Q: What does GGA-PBEsol give for MnNi$_{2}$Pt (C2/m)?
A: The net spin moment is 1.27 μB/atom.

Q: What does GGA-PBEsol give for CoFeMn$_{2}$Ni$_{12}$ (I4/mmm)?
A: The net spin moment is 1.14 μB/atom.

Q: What does r2SCAN+rVV10 give for O$_{3}$SnZn (R3m) (under biaxial strain of +2.4% in the (0001) plane)?
A: The energy relative to the unstrained structure is 9.379 meV per atom and the average in-plane normal stress (+ tensile, − compressive) is 5.476 GPa.

Task: estimate the GGA-PBEsol result for N$_{2}$OZr$_{2}$ (I4/mmm) (remark: doubtful).
Answer: hole effective mass (harmonic mean over directions) 0.655 m₀

Q: What does HSE06@PBE give for As$_{2}$Br$_{2}$GaTa (Pm) (at a pressure of 1 GPa)?
A: The computed lowest direct bandgap is 1.117 eV.

Task: estimate the DFT-LDA result for GeNiPdSi (Pm).
Answer: E$_{f}$ -0.52 eV/atom

Task: estimate the GGA-PBE result for Sn3Ge3N8 (R3) (+0.8% biaxial strain in the (0001) plane).
Answer: ε$_{⊥}$ (normal to the (0001) plane) -0.388 %

Q: What does LAK give for Al$_{2}$PSb (R3m)?
A: The lowest Γ-point phonon frequency excluding acoustic modes (imaginary reported as negative) is 89.35 cm^-1.

Q: What does PET-MAD-S 1.6 (machine-learned potential) give for InGaPAs (P3m1)?
A: The K$_{0}$ is 64 GPa.

Q: What does B3LYP give for HfO$_{6}$PbSrZr (Pm)?
A: The computed bandgap energy is 5.01 eV.

Task: estimate the GGA-PBEsol result for NbMo3 (Pm-3m) (remark: without LO-TO splitting).
Answer: highest-frequency Γ mode without LO–TO splitting 250 cm^-1

Task: estimate the WC result for FePt (Pm$\bar{3}$m) (remark: not the ground state).
Answer: density of states within about 0.2 eV of the Fermi energy 1.353 states/eV per atom, Fermi velocity averaged over the Fermi surface 3.105 10⁵ m/s, spin polarisation near the Fermi level -81.75 % and highest spin moment of any atom 3.036 μB
In experiments on FePt (P4/mmm), the ordered moment is 2.8 μB (for Fe).

Q: What does GGA-PBE give for FLi$_{2}$MnO$_{2}$ (Cc) (under biaxial strain of +2% in the (001) plane)?
A: The net spin moment is 0.67 μB/atom.

Q: What does HSE06@PBE give for CaAl2ZrO6 (P4/mmm)?
A: The computed bandgap energy is 3.63 eV.

Q: What does GGA-PBEsol give for wurtzite CdTe (P6$_{3}$mc)?
A: The volume per atom is 34.4 A^3/atom.
In experiments on CdTe (F-43m), the volume is 34.01 Å³/atom (diffraction).

Q: What does GGA-PBEsol give for Eu$_{2}$MgO$_{3}$ (Immm)?
A: The net spin moment is 2.33 μB/atom.

Q: What does GGA-PBE give for tetragonal Si$_{2}$W (I4/mmm) (under biaxial strain of +2% in the (001) plane)?
A: The ε$_{⊥}$ (normal to the (001) plane) is -0.637 %.

Task: estimate the GGA-PBE result for BaCu$_{2}$Se$_{4}$Sn (Ama2) (under biaxial strain of -2.4% in the (100) plane) (remark: doubtful).
Answer: ε$_{⊥}$ (normal to the (100) plane) 1.655 %

Task: estimate the HSE06@PBE result for a 2D slab of AsGaP$_{2}$ (ε = +1.5% along the shortest lattice translation, zero transverse strain).
Answer: computed bandgap energy 1.13 eV

Task: estimate the GGA-PBE result for Ag.
Answer: K$_{0}$ 93 GPa
When it is measured, the bulk modulus is 103.6 GPa.

Q: What does GFN1-xTB (tight binding) give for GaInP$_{2}$ (P3m1) (under biaxial strain of +2.4% in the (0001) plane)?
A: The volume per atom is 25.0 A^3/atom.

Q: What does GGA-PBEsol give for Pb$_{7}$S$_{6}$Se (C2/m) (under uniaxial strain of +1% in the [001] direction)?
A: The energy relative to the unstrained structure is 0.432 meV per atom and the uniaxial stress σ (positive in tension) is 0.535 GPa.

Q: What does DFT-LDA give for AsB$_{2}$N (P$\bar{6}$m2)?
A: The volume per atom is 12.8 A^3/atom.

Q: What does r2SCAN+D3(BJ) give for HNaO$_{5}$Zr$_{2}$ (Cm) (remark: doubtful)?
A: The hole effective mass (harmonic mean over directions) is 1.608 m₀.

Task: estimate the r2SCAN meta-GGA result for LaScSi2O7 (C2) (+1.6% biaxial strain in the (010) plane).
Answer: hole effective mass (harmonic mean over directions) 2.426 m₀, energy relative to the unstrained structure 4.826 meV per atom and average in-plane normal stress (+ tensile, − compressive) 3.975 GPa

Task: estimate the PET-OMat-S (machine-learned potential) result for TiNb2CN2 (I4mm) (-1.6% uniaxial strain along [001]).
Answer: energy relative to the unstrained structure 4.208 meV per atom and uniaxial stress σ (positive in tension) -7.964 GPa

Task: estimate the GGA-PBEsol result for pyrite-type Se$_{2}$Zn (under uniaxial strain of -2% in the [110] direction).
Answer: hole effective mass (harmonic mean over directions) 0.340 m₀, energy relative to the unstrained structure 2.324 meV per atom and uniaxial stress σ (positive in tension) -1.829 GPa

Task: estimate the GGA-PBEsol result for BiCuOTe (P4/nmm).
Answer: lattice constant a 4.000 angstrom, cell length c 9.518 angstrom, crystal density 9.075 g/cc and mean NN distance 2.486 angstrom
In the lab, it shows a = 4.04, c = 9.52 Å (powder).

Q: What does GGA-PBE give for ScGa2AlO6 (R3) (remark: doubtful)?
A: The hole effective mass (harmonic mean over directions) is 2.224 m₀.

Q: What does PET-MAD-S 1.6 (machine-learned potential) give for As$_{3}$Ga$_{2}$In$_{4}$Sb$_{3}$ (P3m1)?
A: The elastic modulus C$_{44}$ is 22.64 GPa.

Q: What does DFT-LDA give for N$_{3}$W$_{4}$ (I4/mmm)?
A: The volume per atom is 10.8 A^3/atom.

Q: What does rSCAN give for NiAs-type MgSe?
A: The E$_{f}$ is -1.45 eV/atom.
When MgSe (rocksalt, Fm-3m) is measured, the formation enthalpy is -272.3 kJ/mol (298 K).